Computed values

- Ni4GeSi3 in Pm: GFN1-xTB (tight binding) (remark: doubtful: it relaxed to a cell whose proportions differ from the given one's by over 8%) average volume per atom 13.8 Å³ per atom
- ScPb$_{2}$NbO$_{6}$ in Pmm2, -4.5% biaxial strain in (010), no Poisson relaxation: SevenNet-l3i5 (machine-learned potential) E$_{strain}$ 50.21 meV per atom, average in-plane normal stress (+ tensile, − compressive) -14.13 GPa
- Ba$_{3}$SrTa$_{2}$O$_{9}$ in P$\bar{3}$m1, (11$\bar{2}$0)-plane biaxial strain: +1.6%: HSEsol calculated smallest valence-to-conduction band gap at the same k-point 4.974 eV
- ordered Ga$_{0.5}$In$_{0.25}$Al$_{0.25}$As in P3m1: PBE0 calculated E$_{gap}$ 1.33 eV
- Mn$_{3}$Sn in P6$_{3}$/mmc: revPBE DOS within ~0.2 eV of E$_{F}$ 0.878 states/eV per atom, degree of spin polarisation around E$_{F}$ 13.13 %, largest local magnetic moment (spin contribution) 1.617 μB; vs experiment: ordered moment 3 μB (for Mn, by neutron diffraction)
- MnO2 in Fd-3m, -2.25% biaxial strain in the (001) plane: LDA+U magnetic moment 1.00 Bohr magnetons per atom
- Ir$_{5}$B$_{4}$ in P6$_{3}$/mmc: LDA (VWN) DOS within ~0.4 eV of E$_{F}$ 0.398 states/eV per atom
- Ta$_{3}$RuC$_{2}$ in P6$_{3}$/mmc: AM05 DOS within ~0.4 eV of E$_{F}$ 0.515 states/eV per atom